Simulation summary

When ZrCs2F4Br2 (P4/mmm, #123) (+1% uniaxial strain along [001]) is calculated with LDA (remark: doubtful: it includes the strain energy of another functional's geometry), the strain energy per atom is 2.579 meV/atom.

We ran optB86b-vdW+U on the lithium manganese cobalt oxide Li4MnCo3O8 (R-3m, #166) (remark: doubtful: the run may have ended in a false, metastable or unconverged electronic or spin state) and found that its maximum atom-resolved spin moment is 3.159 μB.

When an ultrathin sheet of tungsten titanium selenide WTiSe4 is calculated with PBEsol, the average distance from each atom to its closest neighbor is 2.526 angstrom, the thickness t measured between outermost atomic centres is 3.346 angstrom, the lattice constant a is 3.322 angstrom, the length of lattice vector b is 5.845 angstrom and the average of the 6 shortest interatomic distances from the Ti site is 2.547 angstrom.

When the indium vanadium selenide InVSe4 (Pmn2_1, #31) (+0.8% biaxial strain in the (001) plane) is calculated with PBE+D3(BJ), the strain energy per atom is 0.776 meV/atom and the ⟨σ_∥⟩ (tension positive) is 0.795 GPa.

We ran PBEsol on the tantalum niobium oxide TaNbO5 (Pmc2_1, #26) (-1.2% biaxial strain in the (010) plane) (remark: without LO-TO splitting) and found that its highest-frequency Γ mode without LO–TO splitting is 998 cm^-1.

When B20 cobalt monosilicide is calculated with PET-OMat-S (machine-learned potential), the average volume per atom is 10.9 Å^3/atom.

When ordered Ba0.5Ca0.5RuO3 (I-42m, #121) (on the lattice of SrCaRu2O6) is calculated with LDA, the average distance from each atom to its closest neighbor is 2.037 angstrom and the average of the 4 shortest interatomic distances from the Ba site is 2.569 angstrom.

When HfTiC2 (P4/mmm) is calculated with LDA, the density of states N(E) averaged over approximately E_F ± 0.2 eV is 0.146 states/eV per atom, the shear modulus (VRH average) is 195.3 GPa, the Hill Young's modulus E_H is 471.6 GPa, the C11 is 520.2 GPa, the C12 is 170.2 GPa and the C13 is 112.9 GPa.

We ran LAK on ZrMoCu6 (Pmm2) and found that its calculated VBM–CBM gap is 0.00 eV.

When unstrained SiC (cubic, F-43m) is measured, the smallest direct gap is 6.0 eV (300 K). When zincblende silicon carbide (-0.5% biaxial strain in the (001) plane) is calculated with HSE06@PBE, the calculated minimum vertical band gap is 5.747 eV.

When PbS (Fm-3m) is measured, the volume is 25.86 Å³/atom (120 K, diffraction). When galena (lead(II) sulfide) is calculated with PET-OMat-S (machine-learned potential), the average volume per atom is 27.0 Å^3/atom.

When the scandium vanadium silicide ScVSi2 (Pmc2_1, #26) (+4.5% uniaxial strain along [001], other dimensions held) is calculated with r2SCAN, the density of states N(E) averaged over approximately E_F ± 0.2 eV is 0.372 states/eV per atom.

We ran PBE+D3(BJ) on In4TeSe2S (R3m) (-2.25% biaxial strain in the (0001) plane) and found that its lattice constant a is 3.982 angstrom, its c lattice constant is 50.66 angstrom, its mass per unit volume is 5.563 g/cm^3, its average distance from each atom to its closest neighbor is 2.662 angstrom, its minimum first-shell distance around Se is 2.646 angstrom and its distance from selenium to the furthest atom in its first coordination sphere is 2.653 angstrom.

When ordered Cd0.5Zn0.5S0.75Se0.25 (R3m, #160) (+1.5% uniaxial strain along [0001]) is calculated with PBEsol, the CBM effective mass is 0.10 m₀.

We ran LDA on ZrTiO4 (Cm) (-1.6% uniaxial strain along [010]) and found that its average volume per atom is 12.9 Å^3/atom.

As measured, InAg2La (Fm-3m) has a = 7.156 Å (diffraction). We ran PBE on Heusler InAg2La and found that its lattice constant a is 7.250 angstrom, its mass per unit volume is 8.183 g/cm^3, its average distance from each atom to its closest neighbor is 3.139 angstrom, its minimum first-shell distance around La is 3.139 angstrom and its distance from lanthanum to the furthest atom in its first coordination sphere is 3.139 angstrom.